Experiment gives SrZnO2 (Pnma) a volume of 13.90 Å³/atom (diffraction). orthorhombic strontium zinc oxide (#62) was studied in PET-OMat-S+D3(BJ) (machine-learned potential), where its average volume per atom equals 13.9 A^3/atom.

Within rSCAN, rhombohedral LuAP (#161) (remark: doubtful: it includes the strain energy of another functional's geometry) is found to have an E_form of -3.55 eV/atom.

A neutral H interstitial defect (H_i) in triclinic ordered Sb2Se1.5Te1.5 (#2) (30-atom cell, μ_i = μ_i(pure element)) was studied in PBE+D4 (remark: doubtful: it includes the strain energy of another functional's geometry), where its E_f equals 0.93 eV.

monoclinic InAl2GaAs3Sb(010) surface (#8) (4.2 Å thick layer) was studied in LDA (remark: doubtful: it includes the strain energy of another functional's geometry), where its E_surf equals 0.62 J/m².

A sheet of WSeTe (P63mc) (1 layer) was studied in LDA, where its calculated band gap equals 1.36 eV.

Ba2PbZn3O6 (C2) was studied in PBEsol, where its calculated band gap equals 2.49 eV.

An isolated sheet of germanium selenide was studied in HSE06@PBE, where its EA equals 3.06 eV.

In experiments on AlP (F-43m), the band gap is 2.45 eV (300 K, indirect). zinc-blende aluminum phosphide (#216) was studied in GW (G0W0@PBE), where its calculated band gap equals 2.22 eV.

α-Ti (P63/mmc) was studied in WC, where its mean density of states in a window of roughly ±0.2 eV centred on E_F equals 1.058 states/eV per atom and its mean Fermi speed equals 2.771 10⁵ m/s.

In experiments on CsAgF3 (I4/mcm), the volume is 17.94 Å³/atom (diffraction). CsAgF3 (I4/mcm) was studied in r²SCAN, where its average volume per atom equals 17.5 A^3/atom.

Within LDA, Ti8Si7Ge (C2/m) is found to have a mean density of states in a window of roughly ±0.4 eV centred on E_F of 0.597 states/eV per atom.

In experiments on FeTe (P4/nmm), a = 3.829, c = 6.288 Å (C38) and the density is 6.8 g/cm³. Within rev-vdW-DF2, tetragonal FeTe (P4/nmm) is found to have a unit-cell parameter a of 3.616 angstrom, a unit-cell edge length c of 6.474 angstrom, a mass density of 7.198 g/cm^3, an average nearest-neighbor distance of 2.566 angstrom and an average spacing between adjacent layers of 6.474 angstrom.